crystal & symmetry & case & functional & remark & result & experiment \\
\hline
CaCu3Co4O12 & Im-3 & - & r2SCAN meta-GGA & the magnetic order is undecided & net magnetic moment μ 0.1 μB/atom & - \\
C2MoY & Pnma, #62 & - & r2SCAN meta-GGA & - & net magnetic moment μ 0.0 μB/atom & - \\
GeNiP & P21/c, #14 & - & r2SCAN meta-GGA & - & net magnetic moment μ 0.0 μB/atom & - \\
CsP3Zn4 & P4/mmm, #123 & - & LAK & - & formation enthalpy -0.5 eV per atom & - \\
Au2I3Br & P-1 & - & a photovoltaic cell's simulation (drift-diffusion, with HSE06's gap and AMSET on r²SCAN's bands) & - & monochromatic cell efficiency η at 638 nm 11.7 %; J–V curve fill factor at a laser wavelength of 638 nm 66 %; zero-bias spectral responsivity (SR) at a laser wavelength of 638 nm 513 mA/W; Voc under 638 nm laser irradiation 0.35 V & - \\
AsCu3O4 & I-42m, #121 & (213) surface plane & r2SCAN meta-GGA & perhaps lowered by a distortion & surface energy per unit area 0.1 J m⁻² & - \\
As3RbZn4 & P4/mmm, #123 & (102) surface plane & r2SCAN meta-GGA & - & surface energy per unit area 0.3 J m⁻² & - \\
AlHf3O & Cmcm, #63 & - & r2SCAN meta-GGA & - & volumetric mass density 11.66 g/cc; E_hull (compound itself excluded from the hull) 54 meV per atom; cohesive energy per atom 6.41 eV per atom; electronic DOS g(EF) 0.47 per eV per atom & - \\
ferroelectric LiO3Ta & - & - & G0W0@r²SCAN (with r²SCAN's spin-orbit coupling added) & - & calculated min. direct gap (G0W0, incl. SOC) 5.80 eV; lowest direct bandgap relative to the fundamental bandgap (one-shot GW with spin-orbit interaction) 0.03 eV & - \\
NaInSn2 & P212121 & - & HSE06 hybrid DFT & - & calculated minimum direct energy gap 0.76 eV; calculated band gap in the presence of spin-orbit coupling 0.40 eV & - \\
RaCoF6 & R-3m & - & r²SCAN+U & - & calculated electronic band gap 2.2 eV & - \\
La2MnSb4 & P-4m2, #115 & - & r2SCAN meta-GGA & - & largest site-resolved magnetic moment 4.11 Bohr magnetons; net magnetization 0.26 T; magnitude of the spin polarization at the Fermi level 37 %; ferromagnetic stabilization energy relative to the lowest competing magnetic order 5 meV per magnetic atom & - \\
olivine-type Mg2S4Si & - & - & HSE06 hybrid DFT & - & calculated electronic band gap 4.0 eV & - \\
CdSnGeAsP & P1 & - & r2SCAN meta-GGA & - & compression modulus 58 GPa & - \\
Ag6Ga5 & Cm, #8 & - & r2SCAN meta-GGA & - & net magnetic moment μ 0.0 μB/atom & - \\
MgMnTe2 & P-4m2, #115 & u: 2.0 & the RPA on the spins' coupling (on r²SCAN+U's orbitals) & - & RPA ferromagnetic stabilization energy -27 meV per magnetic atom; single-anion-mediated magnetic coupling from the RPA -6.7 meV & - \\
Li2ThN2 & P-3m1 & - & r2SCAN meta-GGA & - & volume 13 A^3/atom & Li2ThN2 (P-3): volume 13.11 Å³/atom (diffraction) \\
Ac3SiTe2 & Fddd & (102) surface & r²SCAN+rVV10 & - & surface energy per unit area 0.8 J m⁻² & - \\
CdSb2 & I4122, #98 & - & r2SCAN meta-GGA & - & net magnetic moment μ 0.0 μB/atom & - \\
Ba2BrFeO3 & P4/nmm, #129 & - & r²SCAN+U+rVV10 & - & volume 19 A^3/atom & - \\
Ba4BiAsO & I4mm & - & the RPA on the volume (on r²SCAN's orbitals) & - & equilibrium volume V0 within the random phase approximation (RPA) 35.01 A^3/atom & - \\
HfVSi & P4/nmm & - & r2SCAN meta-GGA & - & compression modulus 172 GPa & - \\
In7La3Ni2 & Cmmm, #65 & - & derived from VASP (r²SCAN) and from the RPA on formation and cohesion (on r²SCAN's orbitals) & - & absolute difference between the RPA and DFT formation energies 0.07 eV per atom & - \\
Ca3Hf2O7 & Ccce, #68 & - & r2SCAN meta-GGA & - & volumetric mass density 6.06 g/cc; E_hull (compound itself excluded from the hull) 78 meV per atom; cohesive energy per atom 6.74 eV per atom & - \\
Mn2O24P6SnTi3 & R3, #146 & - & HSE06 hybrid DFT & - & volume 13 A^3/atom & - \\
Ti3ZnC2 & P63/mmc & - & DFT (PBEsol) & - & volumetric mass density 5.25 g/cc; E_hull (compound itself excluded from the hull) 30 meV per atom; electronic DOS g(EF) 0.41 per eV per atom & - \\
rock-salt ScS & Fm-3m & - & DFT-LDA & - & volumetric mass density 3.86 g/cc; E_hull (compound itself excluded from the hull) 19 meV per atom; electronic DOS g(EF) 0.49 per eV per atom & density 3.59 g/cm³ (pycnometry) \\
CoGa8Sm2 & P4/mmm, #123 & - & r2SCAN meta-GGA & - & compression modulus 83 GPa & - \\
Co3Ga4Mn & I4/mmm, #139 & double counting: fixed, bands: pbesol, kelvin: 600 & PBEsol+DMFT at 600 K with a fixed double counting & - & relative DMFT spectral weight of the magnetic ions at the poorer gap edge (taken as 0 for no gap or a gap set by a wide band) 0.00 %; site-averaged persistent magnetic moment μ_Mn in DMFT 1.49 Bohr magnetons & - \\
FeIr8 & I4/mmm, #139 & - & r2SCAN meta-GGA & - & volumetric mass density 20.98 g/cc; E_hull (compound itself excluded from the hull) 38 meV per atom; cohesive energy per atom 6.88 eV per atom; electronic DOS g(EF) 0.87 per eV per atom & - \\
SY2Zn & Cmcm, #63 & - & r2SCAN meta-GGA & - & formation enthalpy -1.3 eV per atom & - \\
Cs2CuSe4Ta & Fddd, #70 & - & HSE06 hybrid DFT & - & calculated minimum direct energy gap 3.21 eV & - \\